compound & space group & case & functional & remark & result & expt. \\
\hline
trigonal ordered CdS0.75Se0.25 & No. 156 & - & DFT-PBEsol & - & calculated bandgap energy 0.73 eV & - \\
cubic Cl6 Rb2 W1 & No. 225 & - & DFT-PBE & doubtful & atomic volume 29.4 Å³/atom & volume 27.42 Å³/atom (293 K, diffraction) \\
monoclinic B1 In1 N4 Sc2 & No. 8 & - & SevenNet-0 (machine-learned potential) & without LO-TO splitting & top zone-centre optical mode 1503 cm-1 & - \\
tetragonal Bi (bismuth) & No. 129 & under 4.5 GPa & DFT (r2SCAN) & - & N(E) within ~0.2 eV of EF 0.516 states/eV per atom; avg. Fermi velocity vF 14.52 10⁵ m/s & - \\
monoclinic Ge1 O6 Si1 Sn1 & No. 3 & - & DFT-PBEsol & - & calculated smallest direct gap 2.724 eV & - \\
tetragonal KAlF4 (potassium tetrafluoroaluminate) & No. 119 & +4.5% [100]/[001] shear strain & DFT-PBE & without LO-TO splitting & top zone-centre optical mode 760 cm-1 & - \\
monoclinic ordered Hf0.5Zr0.5O2 & No. 7 & - & r2SCAN+D3(BJ) & - & direction-averaged optical dielectric constant 4.699; mean long-wavelength refractive index 2.168 & - \\
OsFeSb3As & Pm & +1.5% uniaxial strain along [010] & DFT (r2SCAN) & - & N(E) within ~0.2 eV of EF 0.136 states/eV per atom & - \\
trigonal ordered In0.5Al1.5BN3 & No. 156 & in the GaAl3B2N6 lattice & HSE06@PBE & - & calculated bandgap energy 2.34 eV & - \\
WMo2S4Se2 & Cm & +1.5% uniaxial strain along [010] & PET-OMat-S+D3(BJ) (machine-learned potential) & - & atomic volume 18.4 Å³/atom & - \\
Cu2In2SeS3 & C2 & - & AM05 & doubtful: the gap is so narrow that the bands may be crossed or inverted & calculated smallest direct gap 0.016 eV & CuInSe0.5S1.5 (alloy, I-42d): band gap 1.33 eV (film, 295 K, optical transmission) \\
WGePbO6 & P2 & - & DFT-PBEsol & - & cell length a 5.851 angstrom; b-axis length 5.528 angstrom; c 5.946 angstrom; density 4.989 g/cm3; average nearest-neighbor distance 1.796 angstrom; angle β between the conventional lattice vectors a and c 104.4 deg & - \\